ZnTe (F-43m) by HSE06+D3 -> calculated minimum direct band gap 2.43 eV, calculated band gap with SOC 2.12 eV, density 5.81 g cm⁻³, decomposition energy (negative if stable) -322 meV per atom; vs measured: band gap = 2.39 eV (2 K), band gap = 2.26 eV (cubic, 300 K), density = 5.51 g/cm³ (cubic, 298 K)